Calculated properties

We ran DFT (r2SCAN) on Ta6Cd3Ag [Amm2] and found that its lattice parameter a is 4.774 Å, its lattice constant b is 4.774 Å, its cell length c is 16.38 Å, its theoretical density is 13.62 g/cc, its mean nearest-neighbour (NN) spacing is 2.827 Å and its average distance from Ta to its 8 nearest neighbors is 2.853 Å.

We ran hybrid DFT (HSE06) on Ba2RuZnO6 [Fm-3m] (-1% [111] uniaxial strain) (remark: not the ground state; doubtful: the cells may be in different spin or electronic states, so their differences needn't come from the stated change) and found that its theoretical band gap is 0.89 eV.

We ran DFT (r2SCAN) on Cu2ZnI4 [I-42m] and found that its cell volume per atom is 31.4 Å3/atom.

When AgGaSTe [I212121] is calculated with SevenNet-l3i5 (machine-learned potential), the incompressibility is 45 GPa.

When rhombohedral bismuth [R-3m] (+1.5% [1-100] uniaxial strain) is calculated with r2SCAN+rVV10, the cell volume per atom is 35.6 Å3/atom. Experimentally, unstrained Bi (R-3m) has a volume of 34.99 Å³/atom (4 K, diffraction).

We ran DFT (r2SCAN) on CuZn2Al [Pmm2] and found that its density of states within about 0.2 eV of the Fermi energy is 0.217 states/eV per atom, its mean magnitude of the group velocity on the Fermi surface is 8.814 10⁵ m/s, its ħω_p (directional average) is 6.617 eV and its direction-averaged resistivity scaling figure of merit (ρ0λ) is 12.80 10⁻¹⁶ Ω m².

We ran r2SCAN+SOC on Cs2PtF4Cl2 [I4/mmm] and found that its formation energy per atom is -2.11 eV/atom.

We ran WC on NaGaAs [C2/m] and found that its min. optical phonon freq. at Γ (imag. as negative) is 79.47 cm⁻¹.

When Ti2Cd [C2/m] is calculated with HSEsol, the cell volume per atom is 17.6 Å3/atom. Experimentally, Ti2Cd (I4/mmm) has a volume of 18.36 Å³/atom (diffraction).

We ran r2SCAN-L on ZrVAg [P4/nmm] and found that its formation energy per atom is 0.01 eV/atom.

When ScGaN2 [R-3m] (at 5 GPa) is calculated with PBEsol on HSE06 bands + spin-orbit coupling, the electron mobility averaged over all directions at 300 K is 290.9 cm² V⁻¹ s⁻¹, the in-plane (basal) electron mobility at 300 K is 282.8 cm² V⁻¹ s⁻¹, the 300 K electron mobility along the crystallographic c-axis is 307.2 cm² V⁻¹ s⁻¹, the hole mobility at 300 K averaged over x, y and z is 119.0 cm² V⁻¹ s⁻¹, the hole mobility in the ab plane at 300 K is 51.67 cm² V⁻¹ s⁻¹ and the μh,c (300 K) is 253.6 cm² V⁻¹ s⁻¹.

When Sr2Au2MgO2Se2 [I4/mmm] is calculated with DFT-PBEsol, the Voigt–Reuss–Hill shear modulus is 35.58 GPa, the E_VRH is 93.08 GPa, the C11 is 143.0 GPa, the C12 is 79.23 GPa, the C13 is 53.26 GPa and the C33 is 96.10 GPa.

When Ga2AlP2Sb [I-4m2] is calculated with r2SCAN0, the theoretical band gap is 2.08 eV.

When NaCaAt3 [P63/mmc] is calculated with DFT (r2SCAN), the conduction-band effective mass is 0.29 mₑ.

We ran hybrid DFT (HSE06) on V2CIn [P63/mmc] and found that its density of states within about 0.2 eV of the Fermi energy is 0.439 states/eV per atom.

When Hg4Ag3 [I4/mmm] is calculated with DFT (LDA) (remark: doubtful: it includes the strain energy of another functional's geometry), the formation energy per atom is 0.00 eV/atom. Measurements on Hg4Ag3 (phase not stated) find a formation enthalpy of -0.7 kcal/mol, or -0.0043 eV/atom.

When Zr3Se4Te2 [P-3m1] is calculated with r2SCAN+rVV10, the min. optical phonon freq. at Γ (imag. as negative) is 20.38 cm⁻¹.

When Ti2Ru3RhAl2 [I-4m2] is calculated with r2SCAN+SOC, the cell volume per atom is 13.8 Å3/atom.

We ran MACE-MPA-0+D3(BJ) (machine-learned potential) on Cu2InAlOSe3 [P1] and found that its cell volume per atom is 19.6 Å3/atom.

When AuMnSb [P4/nmm] is calculated with AM05 (remark: not the ground state), the formation energy per atom is 0.29 eV/atom.

We ran DFT (r2SCAN) on CaMn2As2 [P-3m1] (+1% biaxial strain in the (0001) plane) (remark: not the ground state) and found that its net magnetization is 1.97 μB per atom.

When Pd4Ag3 [I4/mmm] (lattice fixed to that of Au4Ag3) is calculated with DFT (LDA), the density of states within about 0.2 eV of the Fermi energy is 1.032 states/eV per atom.

When Ba3Lu4O9 [R3] (+2.4% biaxial strain parallel to (10-10)) is calculated with DFT-PBEsol, the ε(0) is 28.2.

When Ti4AgInN2 [P-6m2] is calculated with DFT-PBEsol, the min. optical phonon freq. at Γ (imag. as negative) is 71.01 cm⁻¹, the ab-plane electron-phonon resistivity at 300 K is 40.87 μΩ cm, the 300 K lattice-scattering resistivity along c is 55.00 μΩ cm, the EPC constant λ is 0.538 and the 300 K electron mean free path is 6.173 nm.